First-principles data

compound & space group & case & method & remark & volume per atom [Å³ per atom] & lab value \\
\hline
Ba$_4$P$_2$IBr & No. 10 & - & PET-MAD-S 1.6 (machine-learned potential) & - & 39.0 & - \\
CaScZnGa & No. 216 & - & DFT-PBEsol & - & 20.5 & - \\
TiSTe & No. 186 & - & rev-vdW-DF2 & - & 23.5 & - \\
PdNi2AgIn2 & Cmmm & - & HSE03 & - & 18.0 & - \\
SrPd$_5$ & No. 191 & - & r²SCAN+rVV10 & - & 18.4 & volume 18.37 Å³/atom (diffraction) \\
BaCuZnAl & No. 160 & - & DFT-PBEsol & - & 23.2 & - \\
YPt$_2$Al & No. 166 & - & DFT-PBEsol & - & 18.6 & - \\
Hf$_3$CN$_2$ & No. 139 & - & DFT (LDA) & - & 11.3 & - \\
LuCuSn & No. 186 & - & DFT-PBEsol & - & 19.8 & - \\
CdZn$_7$S$_7$Se & No. 156 & - & DFT-PBEsol & - & 20.2 & - \\
WMoS$_4$ & No. 8 & - & GFN1-xTB (tight binding) & doubtful: it relaxed to a cell whose proportions differ from the given one's by over 8% & 17.2 & - \\
Heusler Co2MnGa & Fm-3m & +3% uniaxial strain along [111] & DFT-PBEsol & - & 11.4 & - \\
ScInAl$_2$N$_4$ & No. 115 & at 7.5 GPa & BLYP & - & 12.6 & - \\
Ga$_2$GeSe & No. 122 & at 4 GPa & DFT-r2SCAN & - & 22.4 & - \\
Cs$_2$KAc$_3$Te$_6$ & No. 12 & - & DFT-HSE06 & - & 45.1 & - \\
AuAg & No. 51 & - & EAM (force field) & - & 16.9 & - \\
In$_2$GaAsSb$_2$ & No. 115 & - & AM05 & - & 30.7 & - \\
Mg2Zn3SSe4 & Cm & - & DFT-r2SCAN & - & 23.4 & - \\
delafossite ScCuO2 & R-3m & - & OFR2 & - & 12.6 & volume 12.75 Å³/atom (diffraction) \\
Sb$_2$Se$_2$BrCl & No. 8 & - & BEEF-vdW & - & 32.4 & - \\
Ba$_3$Mg$_2$Cu$_2$As$_4$ & No. 164 & - & DFT-r2SCAN & - & 25.9 & - \\
HfPtZn$_2$ & No. 225 & - & HISS & - & 15.4 & - \\
Y$_2$LuAlO & No. 123 & - & DFT-r2SCAN & - & 20.5 & - \\
chalcopyrite zinc silicon diarsenide & - & at 6 GPa & vdW-DF-cx & - & 20.6 & - \\